{"compound": "Al2GaP3", "space_group": "Cm", "method": "hybrid DFT (HSE06)", "calculated VBM–CBM gap [eV]": 2.30}
{"compound": "ordered Ti0.5Hf0.5Si2", "space_group": "F222, No. 22", "method": "DFT (PBEsol)", "mean density of states in a window of roughly ±0.2 eV centred on E_F [states/eV per atom]": 0.339}
{"compound": "chalcopyrite copper indium sulfide", "space_group": "I-42d, No. 122", "experiment": "volume = 21.20 Å³/atom (diffraction)", "method": "DFT (PBE)", "average volume per atom [Å3/atom]": 21.9}
{"compound": "PtCu5Al6", "space_group": "Pmmm", "method": "DFT (PBEsol)", "E_f [eV per atom]": -0.32}
{"compound": "ordered InSe0.25S0.75", "space_group": "P1, No. 1", "method": "r²SCAN+D3(BJ)", "m_e* [mₑ]": 0.30}
{"compound": "CsCl-type ScPt", "method": "rev-vdW-DF2", "mean density of states in a window of roughly ±0.2 eV centred on E_F [states/eV per atom]": 0.627, "mean Fermi velocity ⟨v_F⟩ [10⁵ m/s]": 6.866, "Hill shear modulus [GPa]": 44.48, "Hill Young's modulus E_H [GPa]": 121.2, "elastic stiffness constant C11 [GPa]": 185.8, "elastic stiffness constant C12 [GPa]": 128.0}
{"compound": "Fe4Cu13Si4", "space_group": "F-43m", "method": "DFT (PBE)", "average volume per atom [Å3/atom]": 13.2}
{"compound": "Ti3SiO4", "space_group": "Imm2, No. 44", "method": "DFT (LDA)", "calculated VBM–CBM gap [eV]": 0.00}